Calculated properties

| Crystal | Space group | Case | experiment | Functional | Remark | Result |
|---|---|---|---|---|---|---|
| KAlTe2 | I4/mcm | - | - | DFT (PBE) | - | atomic volume 33.7 Å^3/atom |
| P2 Sn1 Zn1 | #115 | neutral Vac_Sn center, 32-atom cell | - | DFT (PBE) | doubtful: the moment doesn't fit the electron count, so bands are partly filled on this k-mesh | total spin moment per cell 0.666 μ_B; maximum site-projected spin moment 0.065 μ_B |
| Ge2Sb2Te5 | P-1 | (110) surface, 10.1 Å film | bulk Ge2Sb2Te5 (amorphous): optical gap 0.7 eV (Tauc gap, r = 2, approximate, Tauc plot) | DFT (PBE) | - | calculated energy band gap 0.25 eV |
| beta-Ga2O3 | #12 | (100) slab, 6.0 Å film | electron affinity 4 eV (single crystal, (100) face, photoemission spectroscopy) | vdW-DF2 | - | electron affinity χ 5.28 eV |
| Hf1 Sn2 | - | (0001) slab, about 13 Å thick | - | vdW-DF-C09 | - | work function φ 3.90 eV |
| Al6 As1 P5 | #157 | - | - | DFT (PBE) | - | formation energy from the elements -0.61 eV per atom |
| TaNbRu6 | P4/mmm | neutral Ru-on-Ta antisite, 32-atom cell | - | DFT (LDA) | - | electronic density of states near the Fermi level (within about 0.4 eV) 1.018 states/eV per atom |
| sulvanite Cu3NbS4 | P-43m | neutral Cu-on-Nb antisite, 32-atom cell, from the pure elements | - | DFT (PBEsol) | - | defect formation energy 4.74 eV |
| ScAlO3 perovskite | Pnma | (001) surface, 7.5 Å film | - | DFT (r2SCAN) | - | electron affinity χ 2.61 eV |
| Br6 Cs1 Rb1 Sn1 | #216 | (110) slab, 15.7 Å film | - | PBE+D3(BJ) | - | ionization energy 6.36 eV |
| ordered Ge0.125Si0.875 | #6 | Bi_Ge center, 1 in 4 | - | DFT (PBE) | - | calculated occupied-unoccupied gap 0.000 eV |
| ordered Sc0.5In0.25Al0.25N | #12 | (010) slab, 6.4 Å film | - | DFT (LDA) | doubtful: it includes the strain energy of another functional's geometry | surface energy σ 2.48 J/m2 |